Calculations on LiY₄Zn₂Al (R3̄m) with HSE06 hybrid DFT yield a volume of 23.8 Å³ per atom. Calculations on ZrNiP (P6̄m2) with GGA-PBEsol yield a lowest optical phonon at the zone centre (negative if imaginary) of 143.7 cm⁻¹, a resistivity from phonons at 300 K (in the basal plane) of 38.23 μΩ cm, a resistivity from phonons at 300 K (along c) of 40.34 μΩ cm, an electron-phonon coupling constant λ of 0.660 and an electrons' mean free path at 300 K of 3.553 nm. With GGA-PBEsol, we obtain for CaIrMnSi2 (I-4m2) an elastic constant C13 of 91.96 GPa, an elastic constant C33 of 210.4 GPa, an elastic constant C44 of 81.17 GPa, a largest spin moment on one atom of 2.382 μB, a Poisson's ratio (Hill average) of 0.263 and a longitudinal speed of sound in a polycrystal of 5.736 km/s. Calculations on TiSi₃C₄ (R3m) with PET-MAD-S 1.6 (machine-learned potential) yield a volume of 11.0 Å³ per atom. With BEEF-vdW, we obtain for Pt₃Te₅Se (R3) (remark: doubtful) a density of states within about 0.2 eV of the Fermi level of 0.437 states/eV per atom. Calculations on P (phosphorus) (R3̄m) (at 4 GPa) with PET-OMat-S+D3(BJ) (machine-learned potential) (remark: without LO-TO splitting) yield a highest zone-center phonon frequency of 583 cm⁻¹. Experiment gives P (orthorhombic A17 black phosphorus, Cmce) at ambient pressure a highest zone-centre phonon of 467 cm⁻¹ (Raman). With GGA-PBEsol, we obtain for AlNb5 (Cmmm) (at 7.5 GPa) a density of states within about 0.2 eV of the Fermi level of 0.850 states/eV per atom. With GGA-PBEsol, we obtain for BaTiS₃ (barium titanium sulfide) (C2/m) a shear modulus (Hill average) of 11.56 GPa, a Young's modulus (Hill average) of 32.16 GPa, a Poisson's ratio (Hill average) of 0.390, a longitudinal speed of sound in a polycrystal of 3.886 km/s, a transverse speed of sound in a polycrystal of 1.649 km/s and an elastic Debye temperature of 198.1 K.